{"compound": "trigonal ordered Hg0.5Zn0.5Te", "space_group": "P3m1", "method": "SevenNet-l3i5 (machine-learned potential)", "average volume per atom [Å³/atom]": 33.2}
{"compound": "hexagonal CaAgAs", "space_group": "P63/mmc", "expt.": "CaAgAs (P-62m): volume = 21.32 Å³/atom (diffraction)", "method": "PBEsol", "average volume per atom [Å³/atom]": 21.7}
{"compound": "cubic ScAl", "space_group": "Fd-3m", "method": "r²SCAN", "average volume per atom [Å³/atom]": 19.3}
{"compound": "trigonal HfNbP2", "space_group": "P-3m1", "system": "P-3m1 site ordering, fraction of unlike pairs = 10%", "method": "PBEsol", "average volume per atom [Å³/atom]": 16.7}